First-principles data

D022 VPt₃ [I4/mmm]
functional: r²SCAN+rVV10
remark: not the ground state
net magnetic moment μ: 0.3 Bohr magnetons per atom
observed: saturation moment per atom 0.025 μB (4.2 K, high-field magnetization to 150 kOe)